Compound; Symmetry; experiment; Method; Bulk modulus [GPa]
SnS; P-6m2; SnS (Pnma): bulk modulus = 36.6 GPa (synchrotron powder XRD under pressure); MACE-MPA-0 (machine-learned potential); 48